Calculated properties

GaLuO₃ in R3̄
functional: GGA-PBE
CBM effective mass: 0.33 m_0

NiCu5 in C2/m
functional: GGA-PBEsol
volume per atom: 11.1 Å³/atom

hexagonal CuSe, under an applied pressure of 5 GPa
functional: GGA-PBEsol
a: 3.897 Å
cell length c: 16.77 Å
ρ: 6.437 g cm⁻³
mean distance to the closest neighbouring atom: 2.305 Å
distance from copper to the closest atom in its first coordination shell: 2.250 Å
largest Cu–ligand distance in the first coordination shell: 2.388 Å
experiment: CuSe (P63/mmc) at ambient pressure: density 5.99 g/cm³ (298 K); CuSe (klockmannite, approximately B18 type, P63/mmc) at ambient pressure: a = 3.94, c = 17.25 Å (subcell; superstructure a'=12a)

MgCoO₃ in Pm3̄m
functional: PBE+U
N(E) within ~0.2 eV of E_F: 0.639 states/eV per atom
spin polarization near E_F: -77.16 %
maximum local spin moment: 2.077 μB

In₂NAs in P3m1, keeping the In₂NP lattice
functional: GGA-PBEsol
remark: without LO-TO splitting
highest optical phonon frequency at Γ: 505 1/cm

Sb₂S₃ in R3̄m, (0001)-plane biaxial strain: -1%
functional: LDA (VWN)
remark: doubtful: it includes the strain energy of another functional's geometry
total energy per atom referenced to zero strain: -1.103 meV/atom

ordered Na₀.₇₅Li₀.₂₅S in P3̄m1, ε_biax = +2.4% in the (0001) plane, all other strains zero
functional: HSE06@PBE
calculated minimum vertical band gap: 2.506 eV

In3GaTe2Se2 in P3m1
functional: DFT-LDA
remark: doubtful: the gap is so narrow that the bands may be crossed or inverted
calculated minimum vertical band gap: 0.093 eV

cubic perovskite BaZrO₃, under an applied pressure of 4 GPa
functional: MACE-MPA-0 (machine-learned potential)
v_L (polycrystal): 6.897 km/s
shear sound speed (polycrystalline): 3.872 km/s
θ_D from the mean sound velocity: 519.7 K
experiment: BaZrO3 (Pm-3m) at ambient pressure: Debye temperature 544 K (from elastic constants, ultrasonic pulse echo)

YLuO₃ in R32, (112̄0)-plane biaxial strain: +2%
functional: HSE06@PBE
calculated minimum vertical band gap: 6.128 eV

SnSi₂Ge₃ in P3m1
functional: SevenNet-l3i5 (machine-learned potential)
volume per atom: 24.2 Å³/atom

CePdSn in F4̄3m
functional: GGA-PBEsol
remark: without LO-TO splitting
highest optical phonon frequency at Γ: 145 1/cm

Hf3S4Se2 in P-3m1, P-3m1 order with 33% unlike pairs
functional: PBE+D3(BJ)
volume per atom: 22.4 Å³/atom

Cd2Zn2S3Te in P3m1
functional: GGA-PBEsol
remark: doubtful: it includes the strain energy of another functional's geometry
ΔH_f: -0.54 eV/atom

vacancy-ordered double perovskite Cs2SnCl6 in Fm-3m, +2.4% uniaxial strain along [001], other dimensions held
functional: r²SCAN+D3(BJ)
total energy per atom referenced to zero strain: 0.685 meV/atom
uniaxial tensile stress (negative in compression): 0.480 GPa

ScInAl2O6 in P-3m1
functional: TPSS
CBM effective mass: 0.43 m_0